Q: What does GGA-PBEsol give for Nb$_{4}$Pt$_{3}$P$_{8}$ in P-4m2, #115 (remark: doubtful: it includes the strain energy of another functional's geometry)?
A: The heat of formation is -0.53 eV per atom.

Task: estimate the r²SCAN result for InGaSe$_{2}$Te in Cm, #8 (remark: doubtful: it includes the strain energy of another functional's geometry).
Answer: heat of formation -0.45 eV per atom

Task: estimate the GGA-PBE result for Ge3C in P63mc.
Answer: heat of formation 0.57 eV per atom

Task: estimate the LAK result for SrGeCO in P3m1, #156 (remark: doubtful: it includes the strain energy of another functional's geometry).
Answer: heat of formation -0.83 eV per atom

Q: What does GGA-PBE give for Hf3Ti2N5 in Immm (remark: doubtful: it includes the strain energy of another functional's geometry)?
A: The heat of formation is -1.88 eV per atom.

Q: What does DFT-LDA give for SrMg$_{2}$Pb in P4/mmm, #123 (remark: doubtful: it includes the strain energy of another functional's geometry)?
A: The heat of formation is -0.12 eV per atom.

Task: estimate the SevenNet-l3i5 (machine-learned potential) result for InGa6N2Sb5 in R3m.
Answer: heat of formation 0.12 eV per atom

Q: What does GGA-PBEsol give for LaAlTa$_{2}$O$_{8}$ in P2, #3 (remark: doubtful: it includes the strain energy of another functional's geometry)?
A: The heat of formation is -2.99 eV per atom.

Q: What does GGA-PBE give for Ba$_{2}$ZrTiO$_{6}$ in Fm-3m, #225 (remark: doubtful: it includes the strain energy of another functional's geometry)?
A: The heat of formation is -3.17 eV per atom.

Task: estimate the SevenNet-l3i5 (machine-learned potential) result for GeAs$_{2}$S$_{2}$Te$_{2}$ in Imm2, #44.
Answer: heat of formation 0.01 eV per atom

Task: estimate the DFT-LDA result for GeSnO$_{2}$ in P4mm, #99.
Answer: heat of formation -1.42 eV per atom

Task: estimate the DFT-LDA result for TaWS$_{2}$Se$_{2}$ in P-6m2, #187 (remark: doubtful: it includes the strain energy of another functional's geometry).
Answer: heat of formation -0.88 eV per atom

Task: estimate the revPBE result for Al3NAs2 in P3m1 (remark: doubtful: it includes the strain energy of another functional's geometry).
Answer: heat of formation -0.36 eV per atom

Q: What does MACE-MPA-0 (machine-learned potential) give for ErCuNiSi$_{2}$ in I-4m2, #119?
A: The heat of formation is -0.72 eV per atom.

Q: What does SCAN give for palladium ditelluride (PdTe$_{2}$) in Pa-3, #205 (remark: doubtful: it includes the strain energy of another functional's geometry)?
A: The heat of formation is -0.34 eV per atom.
Experiment gives PdTe2 (P-3m1) a formation enthalpy of -75.75 kJ/mol, or -0.2617 eV/atom (298.15 K, solution calorimetry).

Q: What does r²SCAN give for cubic perovskite barium zirconium oxide (Amm2 starting geometry) (remark: doubtful: it includes the strain energy of another functional's geometry)?
A: The heat of formation is -3.60 eV per atom.
Measurements on BaZrO3 (Pm-3m) find a formation enthalpy of -1780 kJ/mol (298 K, Barin's thermochemical tables).